DFT results

1. CdMg2O3 (P-3m1), biaxial ε∥ = -1.6%, (10-10) plane: DFT (PBEsol) (remark: doubtful) κL along the c axis at 300 K 8.103 W m⁻¹ K⁻¹
2. AlGa2InP4 (P3m1): DFT (r2SCAN) (remark: doubtful) κL along the c axis at 300 K 28.01 W m⁻¹ K⁻¹
3. Al2B3N5 (R3m), biaxial ε∥ = -0.75%, (0001) plane: DFT (r2SCAN) (remark: doubtful) κL along the c axis at 300 K 47.60 W m⁻¹ K⁻¹
4. ordered In0.25Al0.75P (R3m): DFT (PBEsol) (remark: doubtful) κL along the c axis at 300 K 13.17 W m⁻¹ K⁻¹
5. In2Al2PSb3 (R3m): DFT (r2SCAN) (remark: doubtful) κL along the c axis at 300 K 4.566 W m⁻¹ K⁻¹
6. magnesium chloride (P6_3mc): rev-vdW-DF2 (remark: doubtful: two programs disagree under rev-vdW-DF2) κL along the c axis at 300 K 0.963 W m⁻¹ K⁻¹
7. BeCdMg2S4 (R3m): DFT (PBEsol) (remark: doubtful) κL along the c axis at 300 K 2.281 W m⁻¹ K⁻¹
8. HgZnSe2 (R3m): DFT (PBEsol) (remark: doubtful) κL along the c axis at 300 K 1.365 W m⁻¹ K⁻¹
9. Al4AsP2Sb (P3m1): DFT (PBEsol) (remark: doubtful) κL along the c axis at 300 K 15.34 W m⁻¹ K⁻¹
10. 2H-SnS2 (P-3m1), -3% uniaxial strain along [1-100]: rev-vdW-DF2 (remark: doubtful: two programs disagree under rev-vdW-DF2) κL along the c axis at 300 K 2.555 W m⁻¹ K⁻¹ [measured: SnS2 (P-3m1): thermal conductivity 3.45 W/(m K) (nanostructure, 16 nm, in the basal plane, 295 K, microfabricated thermoelectric measurement platform)]
11. MgSeTeZn (R3m): DFT (PBEsol) (remark: doubtful) κL along the c axis at 300 K 8.821 W m⁻¹ K⁻¹
12. Cd2Mg3Te6Zn (P3m1): DFT (r2SCAN) (remark: doubtful) κL along the c axis at 300 K 3.046 W m⁻¹ K⁻¹